* kyanite (Al2SiO5) (P-1), Pb substituting for Al (site 3 of 4), 1 in 8: r2SCAN (remark: doubtful) substitution energy 8.70 eV
* Co2 Cr1 O6 Pd3 (C2/m), (010) surface plane, 12.8 Å film: PBEsol surface energy 1.55 J/m2
* Al2 Co1 Cu1 (Cmmm), Au substituting for Cu (Au_Cu) (next to 6 Al and 4 Co), 1 in 9: AM05 (remark: doubtful) density of states within about 0.4 eV of the Fermi level 0.609 states/eV per atom
* B1 N1 (P-6m2): HSE06@PBE calculated smallest direct gap 5.855 eV [experimental value: B1 N1 (hexagonal layered, P63/mmc): smallest direct gap 6.36 eV (film, 300 K, photocurrent excitation spectroscopy)]